Crystal; Space group; Method; Atomic volume [A^3/atom]; observed
SrHgO2; R-3m; SevenNet-l3i5 (machine-learned potential); 21.1; SrHgO2 (P3221): volume = 20.14 Å³/atom (diffraction)